Simulation summary

compound  symmetry  case  observed  functional  remark  mean atomic volume [Å^3/atom]
V5W3Pd4  Imm2  -  -  DFT (PBEsol)  -  14.3
GePt2S4Se2  P3m1  -  -  rev-vdW-DF2  -  19.7
BaSr2S3  C2/c  -  -  MACE-MPA-0 (machine-learned potential)  -  29.9
CuO  Cmce  +1% uniaxial strain along [100]  unstrained CuO (C2/c): volume = 9.85 Å³/atom (diffraction)  DFT (PBEsol)  -  10.1
URuGa5  P4/mmm  -  -  DFT-LDA  not the ground state; doubtful  17.0
VHg  R-3m  -  -  AM05  not the ground state  16.8
TiWS3Se  R3m  -  -  GFN1-xTB (tight binding)  doubtful: it relaxed to a cell whose proportions differ from the given one's by over 8%  17.1
CoAg  P4/nmm  -  -  DFT-LDA  -  13.1
TiSeS4  P2/m  -  -  PET-OMAD-S+D3(BJ) (machine-learned potential)  doubtful: it relaxed to a cell whose proportions differ from the given one's by over 8%  18.2
Sc3HfCd4  P4/mmm  -  -  DFT (r2SCAN)  -  21.5
Pt5NiPdSi2  I-4m2  -  -  PET-MAD-S 1.6 (machine-learned potential)  -  15.9
La4RhAu2In  R-3m  under 4.5 GPa  -  DFT (PBEsol)  -  24.3